Calculated properties

- Sr2PtGe (Amm2): DFT (PBEsol) (remark: without LO-TO splitting) ω_max(Γ) 219 cm^-1
- Sr3Fe2O5 (Immm): vdW-DF-C09 magnetic moment 0.62 μ_B/atom
- CaRhO6Br (P312): DFT (PBEsol) harmonic mean of the directional hole effective masses 1.265 m₀, Hill shear modulus 55.21 GPa, Hill-averaged Young's modulus 141.1 GPa, c11 243.4 GPa, c12 103.6 GPa
- Ti2V2Au (I4/mmm): GAM average volume per atom 15.8 Å^3/atom
- BaSr3O4 (Pm-3m), (001) in-plane biaxial strain of +1%: HSE06 hybrid DFT (remark: without LO-TO splitting) ω_max(Γ) 309 cm^-1
- SiSn (P63mc), -1.5% (0001) biaxial strain, out-of-plane dimension fixed: MACE-MPA-0 (machine-learned potential) energy difference ΔE with respect to the unstrained lattice 6.422 meV per atom, average in-plane stress (tensile positive) -2.627 GPa
- ScPt2 (I4/mmm): PET-OMat-S (machine-learned potential) ΔEf -0.92 eV per atom
- NaNCO (R3m): MACE-MPA-0 (machine-learned potential) ΔEf -1.08 eV per atom; vs experiment: formation enthalpy = -405 kJ/mol, or -1.05 eV/atom (298.15 K, critically evaluated thermochemical data)